{"formula": "gamma-Ag2O4W", "sg": "Fd-3m", "observed": "a = 9.335 Å (powder X-ray diffraction)", "xc": "SCAN", "lattice parameter along the a axis [Å]": 9.319}
{"formula": "iridium germanide (IrGe)", "sg": "Pnma", "observed": "a = 5.6, b = 3.494, c = 6.287 Å (295 K, powder X-ray diffraction, on the paper's own axes)", "xc": "r2SCAN+D4", "lattice parameter along the a axis [Å]": 5.561, "unit-cell parameter b [Å]": 3.557, "unit-cell parameter c [Å]": 6.260}
{"formula": "LiMgO4P", "sg": "Pnma", "observed": "a = 10.147, b = 5.909, c = 4.692 Å (diffraction, on the paper's own axes)", "xc": "RPBE", "lattice parameter along the a axis [Å]": 10.391, "unit-cell parameter b [Å]": 6.055, "unit-cell parameter c [Å]": 4.795}
{"formula": "SnGeS3", "sg": "P21/c", "observed": "b = 10.22, c = 6.873 Å (on the paper's own axes)", "xc": "rev-vdW-DF2", "lattice parameter along the a axis [Å]": 7.260, "unit-cell parameter b [Å]": 10.125, "unit-cell parameter c [Å]": 6.900, "beta [degrees]": 105.10}
{"formula": "Cs2Ge3Te8Zn", "sg": "P212121", "observed": "a = 8.134, b = 13.114, c = 18.826 Å (293 K, diffraction, on the paper's own axes)", "xc": "PBE+D3", "lattice parameter along the a axis [Å]": 8.128, "unit-cell parameter b [Å]": 12.923, "unit-cell parameter c [Å]": 18.721}
{"formula": "B2Ni3O6", "sg": "Pnnm", "observed": "a = 4.459, b = 5.396, c = 8.297 Å (diffraction, on the paper's own axes)", "xc": "PBE+D3", "remark": "D3 may have made this false", "lattice parameter along the a axis [Å]": 4.458, "unit-cell parameter b [Å]": 5.427, "unit-cell parameter c [Å]": 8.294}
{"formula": "intermetallic YAg", "sg": "Pm-3m", "observed": "a = 3.62 Å (CsCl type, 298 K)", "xc": "PBEsol", "lattice parameter along the a axis [Å]": 3.583}
{"formula": "zinc-blende AlAs", "sg": "F-43m", "observed": "a = 5.661 Å (zincblende, 298 K)", "xc": "PBE", "lattice parameter along the a axis [Å]": 5.728}
{"formula": "cesium magnesium tin selenide (Cs2MgSn3Se8)", "sg": "P212121", "observed": "a = 7.905, b = 12.766, c = 18.474 Å (293 K, diffraction, on the paper's own axes)", "xc": "r2SCAN0", "lattice parameter along the a axis [Å]": 7.982, "unit-cell parameter b [Å]": 13.213, "unit-cell parameter c [Å]": 18.578}
{"formula": "orthorhombic CMo2", "observed": "a = 4.731 Å (powder XRD, on the paper's own axes)", "xc": "AM05", "lattice parameter along the a axis [Å]": 4.699, "unit-cell parameter b [Å]": 5.998, "unit-cell parameter c [Å]": 5.168}
{"formula": "V5Ge3", "sg": "I4/mcm", "observed": "a = 9.55, c = 4.83 Å (W5Si3 type)", "xc": "B3LYP", "lattice parameter along the a axis [Å]": 9.784, "unit-cell parameter c [Å]": 4.897}
{"formula": "barium aluminum selenide (BaAl4Se7)", "sg": "Pc", "xc": "vdW-DF2", "lattice parameter along the a axis [Å]": 7.883, "unit-cell parameter b [Å]": 6.753, "unit-cell parameter c [Å]": 15.220, "beta [degrees]": 121.02}
{"formula": "Ag2GeS3", "sg": "Cmc21", "observed": "a = 11.79, b = 7.075, c = 6.342 Å (powder XRD refinement, on the paper's own axes)", "xc": "rev-vdW-DF2", "lattice parameter along the a axis [Å]": 11.772, "unit-cell parameter b [Å]": 7.016, "unit-cell parameter c [Å]": 6.512}
{"formula": "intermetallic HfAu2", "sg": "I4/mmm", "observed": "a = 3.527, c = 8.663 Å (MoSi2 type)", "xc": "B3LYP", "lattice parameter along the a axis [Å]": 3.625, "unit-cell parameter c [Å]": 8.785}
{"formula": "B1 TeYb", "observed": "a = 6.375 Å (rock salt)", "xc": "vdW-DF3-opt2", "lattice parameter along the a axis [Å]": 6.216}
{"formula": "NaCl-type HoN", "observed": "a = 4.877 Å (NaCl type)", "xc": "B3LYP", "lattice parameter along the a axis [Å]": 4.895}
{"formula": "tantalum chloride (TaCl5)", "sg": "C2/m", "xc": "HSE06+D3", "lattice parameter along the a axis [Å]": 18.230, "unit-cell parameter b [Å]": 17.749, "unit-cell parameter c [Å]": 5.808, "beta [degrees]": 90.58}
{"formula": "spinel CdS4Sc2", "observed": "a = 10.733 Å (spinel)", "xc": "r2SCAN", "lattice parameter along the a axis [Å]": 10.774}
{"formula": "BiClTe", "sg": "P63mc", "observed": "a = 4.245, c = 12.399 Å (hexagonal layered low-pressure phase, single crystal, single-crystal XRD)", "xc": "BEEF-vdW", "lattice parameter along the a axis [Å]": 4.341, "unit-cell parameter c [Å]": 13.601}
{"formula": "potassium boride (KB6)", "sg": "Pm-3m", "observed": "a = 4.232 Å (CaB6 type, 300 K, X-ray diffraction)", "xc": "LAK", "lattice parameter along the a axis [Å]": 4.224}
{"formula": "MnP-type GePd", "observed": "a = 5.782, b = 3.481, c = 6.259 Å (diffraction, on the paper's own axes)", "xc": "r2SCAN", "lattice parameter along the a axis [Å]": 5.764, "unit-cell parameter b [Å]": 3.572, "unit-cell parameter c [Å]": 6.270}
{"formula": "full-Heusler Ni2SnTi", "observed": "a = 6.09 Å (L2_1)", "xc": "HSEsol", "lattice parameter along the a axis [Å]": 5.999}
{"formula": "Co2VGa", "sg": "Fm-3m", "observed": "a = 5.783 Å (L2_1 cubic full Heusler, 300 K, powder XRD)", "xc": "LAK", "lattice parameter along the a axis [Å]": 5.844}
{"formula": "lithium fluoride (LiF)", "observed": "a = 4.02 Å", "xc": "BEEF-vdW", "lattice parameter along the a axis [Å]": 4.087}
{"formula": "zircon-type HoO4P", "observed": "a = 6.877, c = 6.018 Å (xenotime, single crystal, single-crystal X-ray diffraction)", "xc": "vdW-DF3-opt2", "lattice parameter along the a axis [Å]": 6.866, "unit-cell parameter c [Å]": 6.018}
{"formula": "L12 YPd3", "sg": "Pm-3m", "observed": "a = 4.061 Å (diffraction)", "xc": "PBEsol", "lattice parameter along the a axis [Å]": 4.057}
{"formula": "intermetallic GdPt", "sg": "Pnma", "observed": "a = 7.164, b = 4.458, c = 5.574 Å (diffraction, on the paper's own axes)", "xc": "PBEsol", "lattice parameter along the a axis [Å]": 7.012, "unit-cell parameter b [Å]": 4.492, "unit-cell parameter c [Å]": 5.549}
{"formula": "corundum-type V2O3", "sg": "R-3c", "observed": "a = 4.942, c = 13.99 Å (diffraction)", "xc": "RPBE", "lattice parameter along the a axis [Å]": 4.956, "unit-cell parameter c [Å]": 14.365}
{"formula": "CsCl-type AuCs", "observed": "a = 4.263 Å (CsCl type)", "xc": "HSEsol", "lattice parameter along the a axis [Å]": 4.223}
{"formula": "A15 Nb3Pb", "sg": "Pm-3n", "observed": "a = 5.27 Å (diffraction)", "xc": "HSE06+D3", "lattice parameter along the a axis [Å]": 5.240}
{"formula": "Pt", "observed": "a = 3.924 Å (fcc)", "xc": "BEEF-vdW", "lattice parameter along the a axis [Å]": 3.998}
{"formula": "AgBiCl6Cs2 double perovskite", "observed": "a = 10.777 Å (double perovskite)", "xc": "revPBE+D3", "lattice parameter along the a axis [Å]": 10.871}